Simulation summary

[GGA-PBEsol] Ti3C2Ge MAX phase, ε_biax = -0.8% in the (0001) plane: total energy per atom referenced to zero strain = 2.619 meV per atom, direction-averaged in-plane stress σip (positive for tension) = -3.438 GPa
[GGA-PBE] cubic pyrochlore Pb2Ta2O7, external pressure of 12 GPa: a-axis length = 10.57 angstrom, crystallographic density Dx = 9.989 g/cm3, average distance from each atom to its closest neighbor = 2.067 angstrom, shortest bond length from O to its first coordination sphere = 1.984 angstrom, d_max from O to its first coordination shell = 2.289 angstrom, volume change = -6.493 %
[PBE+D2] Ge5 N8 Si1 (space group F-43m): electron band mass = 0.39 m₀
[r²SCAN] In1 N6 Sc5 (space group Cmmm), +2% biaxial strain in (100), no Poisson relaxation (remark: doubtful): harmonic mean of the directional hole effective masses = 0.369 m₀, total energy per atom referenced to zero strain = 12.96 meV per atom
[GGA-PBEsol] willemite-II Si3N4: atomic volume = 10 Å³ per atom; vs lab value: Si3N4 (P63/m): volume 10.39 Å³/atom (150 K, diffraction)
[BLYP] Ba2SnTiO6 (space group P4/mmm): calculated Eg^dir = 2.255 eV
[Stillinger-Weber (force field)] Cd1 Hg2 Te4 Zn1 (space group P-42m), under uniaxial strain of +2% in the [001] direction: total energy per atom referenced to zero strain = 1.464 meV per atom, uniaxial normal stress (compression negative) = 0.733 GPa
[GGA-PBE] NbMo (space group Cmmm), -1% biaxial strain in the (001) plane: atomic volume = 17 Å³ per atom
[GGA-PBEsol] CoNiIn (space group P3m1), +2% biaxial strain in the (0001) plane: a-axis length = 4.287 angstrom, lattice parameter c = 5.144 angstrom, crystallographic density Dx = 9.427 g/cm3, average distance from each atom to its closest neighbor = 2.520 angstrom, shortest bond length from Co to its first coordination sphere = 2.492 angstrom, d_max from Co to its first coordination shell = 3.045 angstrom
[PET-MAD-S 1.6 (machine-learned potential)] ScAlO3 (space group R3c), +1.6% biaxial strain in the (0001) plane, other dimensions held: total energy per atom referenced to zero strain = 8.393 meV per atom, direction-averaged in-plane stress σip (positive for tension) = 8.367 GPa
[rev-vdW-DF2] rock-salt PbSe: harmonic mean of the directional hole effective masses = 0.117 m₀; vs lab value: hole mass 0.34 m_e (300 K)
[PBE+rVV10L] O6 Sr2 Ta1 Ti1 (space group P4/mmm), ε = +3% along [100], all other strain components zero: density of states within about 0.2 eV of the Fermi energy = 0.235 states/eV per atom
[GGA-PBE] BiTaO4 (space group Cmc21), +0.75% uniaxial strain along [100]: d_max from O to its first coordination shell = 2.409 angstrom, average strain perpendicular to the loading direction = -0.310 %
[GGA-PBEsol] purple plague (AuAl2), external pressure of 4 GPa: a-axis length = 5.937 angstrom, crystallographic density Dx = 7.963 g/cm3, average distance from each atom to its closest neighbor = 2.571 angstrom, shortest bond length from Au to its first coordination sphere = 2.571 angstrom, d_max from Au to its first coordination shell = 2.571 angstrom, volume change = -3.170 %; vs lab value: AuAl2 (Fm-3m) at ambient pressure: a = 5.996 Å (287 K, specimen composition Al1.95Au, X-ray diffraction); AuAl2 (fcc, Fm-3m) at ambient pressure: density 7.71 g/cm³ (X-ray density from lattice constant)
[GGA-PBE] h-ScN (space group P63/mmc), started as P63/mmc: Hill shear modulus = 69.82 GPa, VRH Young's modulus = 183.0 GPa, C11 = 215.9 GPa, C12 = 159.6 GPa, C13 = 89.11 GPa
[GGA-PBE] Ca1 O3 Ti1 (space group Pm-3m), lattice parameters set to SrTiO3 values (remark: without LO-TO splitting): top zone-centre optical mode = 511 cm^-1
[GGA-PBE] Co1 Ga4 Ho1 (space group Cmcm): E_form = -0.5 eV/atom
[GGA-PBE] Ni1 Te1 (space group P63/mmc): atomic volume = 19 Å³ per atom
[GFN1-xTB (tight binding)] fluorite TiO2: energy per atom referenced to the Pbcn structure = 407.1 meV per atom
[PET-MAD-S 1.6 (machine-learned potential)] Al4PAs3 (space group Amm2): atomic volume = 22 Å³ per atom
[LDA] Hg2 Se1 Te1 (space group P-4m2), under uniaxial strain of -3% in the [001] direction (remark: without LO-TO splitting): top zone-centre optical mode = 162 cm^-1
[GGA-PBEsol] spinel Ni2GeO4, +1.6% biaxial strain in (001), no Poisson relaxation (remark: doubtful): electron band mass = 0.72 m₀
[GGA-PBEsol] Hf6 N8 Ta1 Zr1 (space group Fmm2), ε_biax = +1% in the (100) plane: a-axis length = 6.179 angstrom, unit-cell edge length b = 10.89 angstrom, lattice parameter c = 10.87 angstrom, crystallographic density Dx = 13.22 g/cm3, average distance from each atom to its closest neighbor = 2.235 angstrom, shortest bond length from N to its first coordination sphere = 2.216 angstrom
[GGA-PBEsol] YScSi2O7 (space group C2/m), C2 order with 67% unlike pairs: crystallographic density Dx = 3.755 g/cm3, average distance from each atom to its closest neighbor = 1.731 angstrom, a-axis length = 10.38 angstrom, unit-cell edge length b = 8.657 angstrom, lattice parameter c = 6.695 angstrom, β angle of the conventional unit cell = 117.4 degrees
[LDA] HfTiO4 (space group P-4m2), on the lattice of HfZrO4: calculated Eg = 2.0 eV; vs lab value: HfTiO4 (orthorhombic, Pbcn): optical gap 3.42 eV (film, as deposited, indirect allowed transition, XPS Hf:Ti 0.48:0.52, optical absorption)
[HSE06@PBE] In1 Sb1 Se2 Te1 (space group R3m), +2% biaxial strain in (0001), no Poisson relaxation (remark: doubtful: the step to a band edge, which was taken from another method's bands, may not hold here): calculated Eg = 0.5 eV
[r²SCAN] Ga2Al3BN6 (space group P3m1): harmonic mean of the directional hole effective masses = 0.679 m₀
[GGA-PBE] Ni1 Pd1 Zn2 (space group P4/mmm), under uniaxial strain of +0.8% in the [110] direction: a-axis length = 3.047 angstrom, lattice parameter c = 5.745 angstrom, crystallographic density Dx = 9.211 g/cm3, average distance from each atom to its closest neighbor = 2.556 angstrom, shortest bond length from Pd to its first coordination sphere = 2.641 angstrom, d_max from Pd to its first coordination shell = 3.047 angstrom
[GGA-PBEsol] Ga1 In1 Se2, two-dimensional crystal (remark: doubtful): harmonic mean of the directional hole effective masses = 4.258 m₀
[GGA-PBEsol] SnGeSi2O8 (space group Cmm2), -1.6% biaxial strain in the (100) plane: atomic volume = 9 Å³ per atom
[GGA-PBE] H2 Hf1 Zr1 (space group Pmm2): E_form = -0.4 eV/atom
[PBE+D3(BJ)] chalcopyrite ZnGeAs2 (space group I-42d): calculated Eg^dir = 0.221 eV; vs lab value: band gap 1.15 eV